Calculated properties

r2SCAN+rVV10 predicts that Sr3Bi4I2 [I4/mmm] has a cell volume per atom of 36 Å³/atom.

Boltzmann equation in PET-MAD, on a structure that the potential relaxed and DFT didn't gives AgInSnSe4 [#74] (temperature: 300) an orientationally averaged κph at T = 300 K from the BTE with MLIP force constants of 1.30 W m⁻¹ K⁻¹, a largest principal value of the lattice thermal conductivity tensor at 300 K (machine learning interatomic potential, phonon BTE) of 1.52 W m⁻¹ K⁻¹, a lattice thermal conductivity along the least conductive direction at 300 K (BTE, machine-learned potential) of 1.13 W m⁻¹ K⁻¹, a max/min LTC anisotropy at 300 K (MLIP-BTE) of 1.35, an average isotopically pure lattice thermal conductivity at 300 K (BTE, machine-learning potential) of 1.30 W m⁻¹ K⁻¹ and a MLIP-predicted mean relative line width of the phonon modes at 300 K from the Peierls-Boltzmann equation of 4.5 %. In experiments on AgInSnSe4 (alloy, I-42d), the thermal conductivity is 0.47 W/(m K) (295 K).

r²SCAN predicts that Sr2Au2GeSi [P-6m2] has a ρ of 7.42 g/cm³, a formation energy ΔEcp relative to the most competing phases of 17 meV/atom, a cohesive energy of the solid of 3.89 eV/atom and a DOS at EF of 0.51 per eV per atom.

anisotropic Eliashberg theory in PBEsol predicts that RuPdAl2 [Fm-3m] has a Tc (aniso. Eliashberg) of 0.0 K.

GGA-PBEsol gives Li3BrCl2 [#164] a fraction of the positive thermal expansion canceled by negative-Grüneisen modes at 300 K (PBEsol) of 0.0 % and an adiabatic dT/dP at T = 300 K (DFT-PBEsol) of 19.0 K/GPa.

r²SCAN predicts that SrTe3 [#229] has a formation energy of -0.9 eV/atom.

vdW-DF3-opt2 gives NbMoB4 [#191] a cell volume per atom of 9 Å³/atom.

r2SCAN+rVV10 gives CaHI [P4/nmm] a ρ of 3.97 g/cm³ and a cohesive energy of the solid of 3.31 eV/atom. Experimentally, it has a density of 3.65 g/cm³ (PbClF type, 298 K).

r²SCAN predicts that CaWN3 [#12] has an electron density-of-states effective mass of 1.77 m₀, a minimum directional electron effective mass of 0.62 m₀, an effective electron mass mn* in the direction of largest mass of 8.39 m₀, a vertical energy gap from the conduction band edge to the next band up of 2.02 eV, a DOS effective mass md* for holes of 2.90 m₀ and a minimum eigenvalue of the hole effective-mass tensor of 0.48 m₀.

r2SCAN+rVV10 predicts that ScVN2 [#194] has a formation energy of -1.8 eV/atom.

r²SCAN predicts that Ni2TaAl [#225] has a ρph(300 K) along the best-conducting direction (r2SCAN) of 63.06 uOhm cm, a ρ_max/ρ_min over crystal directions in r2SCAN of 1, a phonon contribution to the resistivity at 77 K (Ziman formula, r2SCAN meta-GGA) of 13.44 uOhm cm, a r2SCAN relative temperature coefficient of the electron-phonon resistivity, d(ln ρ)/dT, at 300 K of 0.344 % per K, a Drude momentum relaxation time at T = 300 K calculated with r²SCAN of 4.4 fs and a plasma energy ħω_p (r2SCAN) of 4.19 eV.

r2SCAN, of the electrons alone, at long wavelengths predicts that LiTlSe [#129] has a refr. index of 2.766 and a double refraction of 0.319.

r²SCAN gives KGeAs [#186] a formation energy of -0.4 eV/atom.

r2SCAN+rVV10 predicts that CaAu3P2 [#166] has a ρ of 8.96 g/cm³, a cohesive energy of the solid of 3.94 eV/atom and a DOS at EF of 0.182 per eV per atom.

r²SCAN gives Ba2TiGeO6 [Fm-3m] a calculated Kane energy at the minimum direct band gap of 0.00 eV.

r²SCAN gives HgMoO4 [#15] a r2SCAN-calculated ε_inf of 4.95.